Computed values

Within PBE, a free-standing 2D crystal of AuAlSe2 (under an in-plane biaxial strain of +3%) is found to have a min. optical phonon freq. at Γ (imag. as negative) of -70.01 cm⁻¹.

BaMg2Sb2 (space group P-3m1) was studied in PBE, where its lattice constant a equals 4.820 angstrom, its cell parameter along the c axis equals 8.214 angstrom, its density equals 4.315 g cm⁻³ and its average nearest-neighbor distance ⟨d_NN⟩ equals 3.046 angstrom. Experimentally, it has a = 4.77, c = 8.1 Å (diffraction) and a density of 4.47 g/cm³ (Al2CaSi2 type, X-ray density).

TiTaRuCu (space group F-43m) (at p = 6 GPa) was studied in r2SCAN, where its density of states N(E) averaged over approximately E_F ± 0.2 eV equals 0.651 states/eV per atom and its average Fermi velocity equals 2.756 10⁵ m/s.

MgO (space group F-43m) (on the lattice of ZnO) was studied in HSE06, where its calculated band gap E_g equals 5.52 eV. Measurements on unstrained MgO (Fm-3m) find a band gap of 7.67 eV (ground-state structure, not zinc-blende).

ordered AgCl0.25I0.75 (space group P3m1) (under uniaxial strain of +1% in the [11-20] direction) was studied in PBE+D3(BJ), where its lattice constant a equals 4.390 angstrom, its cell parameter along the c axis equals 13.97 angstrom, its density equals 5.987 g cm⁻³, its average nearest-neighbor distance ⟨d_NN⟩ equals 2.781 angstrom, its shortest Cl–neighbor distance in the first coordination shell equals 2.630 angstrom and its first-shell Cl bond distance (max.) equals 2.703 angstrom.

Within PET-OMat-S (machine-learned potential), Ti2TaVO8 (space group Pmm2) (+4.5% [100]/[001] shear strain) is found to have an E(ε) − E(0) of 3.627 meV per atom and a τ of 1.607 GPa.

Within PBE, PdCo2 (space group C2/m) is found to have an average Pd-site bond length (12 nearest neighbors) of 2.631 angstrom.

Within PW91, Ir3MnN (space group Pm-3m) (constrained to the Ir3CdN lattice) is found to have a density of states N(E) averaged over approximately E_F ± 0.2 eV of 0.921 states/eV per atom, a near-E_F spin polarization of -4.61 % and a largest atomic spin magnetic moment of 3.972 Bohr magnetons.